DFT results

## Ba2Fe2SiO7 (space group Cmm2)
r²SCAN+U results
largest atomic moment: 3.71 μB
magnetisation: 0.00 T
lead of parallel spins over the best other order: -187 meV per magnetic atom

## Ni(ClO3)2 (space group P21/c, no. 14)
r²SCAN+U results
largest atomic moment: 1.72 μB
magnetisation: 0.00 T
lead of parallel spins over the best other order: -3 meV per magnetic atom

## Hf2Co2SnSb (space group P321, no. 150)
r2SCAN results
largest atomic moment: 0.90 μB
magnetisation: 0.00 T
size of the spin polarisation at Fermi level: 0.00 %
lead of parallel spins over the best other order: -27 meV per magnetic atom

## Co3SnGe2 (space group Pnma, no. 62)
r2SCAN results
largest atomic moment: 1.10 μB
magnetisation: 0.00 T
size of the spin polarisation at Fermi level: 0.00 %
lead of parallel spins over the best other order: -49 meV per magnetic atom

## Mg2Mn3O8 (space group C2/m, no. 12)
r2SCAN results
largest atomic moment: 2.52 μB
magnetisation: 0.00 T
lead of parallel spins over the best other order: -11 meV per magnetic atom

## Ba3LaIr (space group P4/mmm, no. 123)
r2SCAN results
largest atomic moment: 0.06 μB
magnetisation: 0.01 T
size of the spin polarisation at Fermi level: 4 %

## MnFeCo2 (space group Fm-3m, no. 225)
r2SCAN results
largest atomic moment: 3.15 μB
magnetisation: 2.31 T
size of the spin polarisation at Fermi level: 21 %
lead of parallel spins over the best other order: 244 meV per magnetic atom

## rutile MnO2
r²SCAN+U results
largest atomic moment: 2.52 μB
magnetisation: 0.00 T
lead of parallel spins over the best other order: -31 meV per magnetic atom
experiment: ordered moment 2.34 μB (for Mn)

## HfBi (space group Pnma, no. 62)
r2SCAN results
remark: the magnetic order is undecided
largest atomic moment: 0.10 μB
magnetisation: 0.04 T
size of the spin polarisation at Fermi level: 7 %
lead of parallel spins over the best other order: 1 meV per magnetic atom

## VSiO(PO4)2 (space group P4/ncc, no. 130)
r²SCAN+U results
remark: the magnetic order is undecided
largest atomic moment: 0.73 μB
magnetisation: 0.00 T
lead of parallel spins over the best other order: 0.0 meV per magnetic atom

## Cu9Cd3O16 (space group P-4, no. 81)
r²SCAN+U results
remark: the magnetic order is undecided
largest atomic moment: 0.72 μB
magnetisation: 0.04 T
lead of parallel spins over the best other order: 0.0 meV per magnetic atom

## Li2Zr7S9 (space group P-6m2, no. 187)
r2SCAN results
remark: the magnetic order is undecided
largest atomic moment: 0.40 μB
magnetisation: 0.05 T
size of the spin polarisation at Fermi level: 34 %

## KO2 (space group C2/c, no. 15)
HSE06+D3 results
remark: the magnetic order is undecided
largest atomic moment: 0.31 μB
magnetisation: 0.22 T

## LiZnGe2N4 (space group I-4, no. 82)
r²SCAN+rVV10 results
largest atomic moment: 0.19 μB
magnetisation: 0.13 T
size of the spin polarisation at Fermi level: 97 %
lead of parallel spins over the best other order: 6 meV per magnetic atom

## FeIr2 (space group Immm, no. 71)
r2SCAN results
largest atomic moment: 3.00 μB
magnetisation: 0.74 T
size of the spin polarisation at Fermi level: 15 %
lead of parallel spins over the best other order: 45 meV per magnetic atom

## SrFe2Si2 (space group I4/mmm, no. 139)
r2SCAN results
largest atomic moment: 2.12 μB
magnetisation: 0.00 T
size of the spin polarisation at Fermi level: 0.00 %
lead of parallel spins over the best other order: -32 meV per magnetic atom

## Cu4O3 (space group I41/amd)
r²SCAN+U results
largest atomic moment: 0.64 μB
magnetisation: 0.00 T
lead of parallel spins over the best other order: -18 meV per magnetic atom
experiment: ordered moment 0.46 μB (for Cu, on Cu²⁺, the only magnetic site, by neutron diffraction, on a natural single crystal)

## PbCu3Ti2O7 (space group P63/mcm, no. 193)
r2SCAN results
largest atomic moment: 0.24 μB
magnetisation: 0.07 T
lead of parallel spins over the best other order: 12 meV per magnetic atom

## MnFeAl2 (space group I4/mmm, no. 139)
r2SCAN results
largest atomic moment: 3.24 μB
magnetisation: 0.00 T
size of the spin polarisation at Fermi level: 0.00 %
experiment: MnFeAl2 (alloy, Pm-3m): saturation moment per atom 0.44 μB (2 K, SQUID)

## CaCo6O12 (space group C2/c, no. 15)
r²SCAN+U results
largest atomic moment: 0.99 μB
magnetisation: 0.00 T
lead of parallel spins over the best other order: -17 meV per magnetic atom

## D019 Co3Pt
r2SCAN results
largest atomic moment: 2.04 μB
magnetisation: 1.47 T
size of the spin polarisation at Fermi level: 43 %
lead of parallel spins over the best other order: 98 meV per magnetic atom
experiment: saturation magnetisation 1.38 T (hexagonal, 298 K)

## CsMoBr4 (space group P21/c, no. 14)
r2SCAN results
largest atomic moment: 2.15 μB
magnetisation: 0.00 T
lead of parallel spins over the best other order: -4 meV per magnetic atom

## YSc2N (space group P63/mmc, no. 194)
r2SCAN results
largest atomic moment: 0.31 μB
magnetisation: 0.00 T
size of the spin polarisation at Fermi level: 0.00 %
lead of parallel spins over the best other order: -16 meV per magnetic atom

## NiGeO3 (space group C2/m)
r²SCAN+U results
largest atomic moment: 1.71 μB
magnetisation: 0.00 T
lead of parallel spins over the best other order: -5 meV per magnetic atom

## Mn2Co (space group P-3m1, no. 164)
r2SCAN results
largest atomic moment: 3.33 μB
magnetisation: 0.00 T
size of the spin polarisation at Fermi level: 0.00 %
lead of parallel spins over the best other order: -121 meV per magnetic atom

## Mg2TiO3 (space group P-3m1, no. 164)
r2SCAN results
largest atomic moment: 0.98 μB
magnetisation: 0.00 T
size of the spin polarisation at Fermi level: 0.00 %
lead of parallel spins over the best other order: -60 meV per magnetic atom

## Na2SrCoO4 (space group I-42m)
r²SCAN+U results
largest atomic moment: 3.01 μB
magnetisation: 0.53 T
lead of parallel spins over the best other order: 11.2 meV per magnetic atom

## YTaFe2Ru2Sn2 (space group P-4m2)
r2SCAN results
largest atomic moment: 2.64 μB
magnetisation: 0.00 T
size of the spin polarisation at Fermi level: 0.00 %
lead of parallel spins over the best other order: -114.7 meV per magnetic atom

## Al4W3Re2O21 (space group Pc)
r2SCAN results
largest atomic moment: 0.22 μB
magnetisation: 0.02 T
size of the spin polarisation at Fermi level: 9 %
lead of parallel spins over the best other order: 12 meV per magnetic atom

## Ba3SrNiO5 (space group P4/nmm, no. 129)
r²SCAN+U results
largest atomic moment: 1.62 μB
magnetisation: 0.00 T
lead of parallel spins over the best other order: -17 meV per magnetic atom

## V7Fe17Ga4Al4 (space group P4/mmm, no. 123)
r2SCAN results
remark: the magnetic order is undecided
largest atomic moment: 2.72 μB
magnetisation: 0.35 T
size of the spin polarisation at Fermi level: 25 %
lead of parallel spins over the best other order: 0.0 meV per magnetic atom

## NiMn(CO3)2 (space group R-3, no. 148)
r²SCAN+U results
largest atomic moment: 4.31 μB
magnetisation: 0.36 T
lead of parallel spins over the best other order: -10 meV per magnetic atom